Calculated properties

[HSE06] TiV2MoS6 (R3): E_f = -1.0 eV/atom
[optB86b-vdW] In2AlP2As (Cm) (remark: doubtful: it includes the strain energy of another functional's geometry): E_f = -0.3 eV/atom
[HSE06] Ta3VC2Si2 (Pm): E_f = -0.5 eV/atom
[r2SCAN+D3(BJ)-ATM] KHI2 (C2/c): E_f = -1.0 eV/atom
[LDA] TiIr2Al (I4/mmm): E_f = -1.0 eV/atom
[LDA] Sr2Ca2IBr7 (Cm) (remark: doubtful: it includes the strain energy of another functional's geometry): E_f = -2.3 eV/atom
[r2SCAN] KS (P6_3/mmc): E_f = -1.1 eV/atom [observed: K2S2 (P-62m): formation enthalpy -432 kJ/mol (powder, 298.15 K, National Bureau of Standards selected value from evaluated thermochemical measurements)]
[vdW-DF2] AlB3N3P (Cm) (remark: doubtful: it includes the strain energy of another functional's geometry): E_f = -0.7 eV/atom
[HSE06] ScTaN2O (Fmm2): E_f = -1.8 eV/atom
[PET-OMAD-S (machine-learned potential)] Ta2W3C2N3 (P3m1): E_f = -0.6 eV/atom
[LDA] Y2O2Te (P-3m1): E_f = -3.2 eV/atom
[rVV10] Ge3S5Se (R3): E_f = -0.3 eV/atom
[r2SCAN+D3(BJ)] TiIrAuCu (Pmmm): E_f = -0.4 eV/atom
[PBEsol] BaBe2PAs (I4mm): E_f = -0.7 eV/atom
[PBEsol] CsTlBa2Br6 (R3): E_f = -1.9 eV/atom
[r2SCAN] KLiMgTe2 (P3m1): E_f = -1.2 eV/atom